At the GGA-PBEsol level, ordered CdSe0.375S0.125Te0.5 (Pm) (remark: doubtful: the gap is so narrow that the bands may be crossed or inverted) shows a calculated electronic band gap of 0.06 eV. At the r2SCAN meta-GGA level, CaI4Li2(110) (C2/m) (17.3 Å film) shows a calculated electronic band gap of 4.29 eV. At the BEEF-vdW level, an atomically thin sheet of Pd5Se2Sn (I4/mmm) (2 layers) shows a calculated electronic band gap of 0.00 eV. According to HSE06 hybrid DFT, ordered PbSe0.5Te0.5(001) (P4/nmm) (12.6 Å film) has a calculated electronic band gap of 1.09 eV. Measurements on bulk PbSe0.5Te0.5 (alloy, Fm-3m) find a band gap of 0.3 eV (300 K, optical gap). At the r2SCAN meta-GGA level, GaSrZn(11-20) (P6_3/mmc) (4.5 Å film) shows a calculated electronic band gap of 0.00 eV. At the HSE06 hybrid DFT level, MoO2Sc(11-20) (R-3m) (7.6 Å film) (remark: doubtful: a missing or small moment may come from starting with too little spin, or none) shows a calculated electronic band gap of 0.00 eV. At the HSE06 hybrid DFT level, CaF6Mn(100) (C2/m) (11.7 Å film) shows a calculated electronic band gap of 5.05 eV. At the GGA-PBEsol level, Ba2Bi2Mg(100) (Cmc2_1) (7.5 Å film) shows a calculated electronic band gap of 0.00 eV. At the HSE06 hybrid DFT level, Li3Ba2NbN4 (C2/c) shows a calculated electronic band gap of 3.43 eV. At the HSE06 hybrid DFT level, Na2O4RbRe (I-4) shows a calculated electronic band gap of 3.23 eV. At the mBEEF level, CuGaY2(110) (Fm-3m) (9.9 Å film) shows a calculated electronic band gap of 0.00 eV. At the r2SCAN meta-GGA level, the (010) surface of AgGa2Al3 (C2/m) (4.3 Å film) shows a calculated electronic band gap of 0.00 eV. At the HSE06 hybrid DFT level, Au2In7Sr3 (C2/m) shows a calculated electronic band gap of 0.00 eV. According to HSEsol, C6CrNb2V3W2 (Pm) has a calculated electronic band gap of 0.00 eV. At the r2SCAN meta-GGA level, BaCa2Mg (P4mm) shows a calculated electronic band gap of 0.00 eV. According to HSEsol, MgMnSi (P4/nmm) has a calculated electronic band gap of 0.00 eV.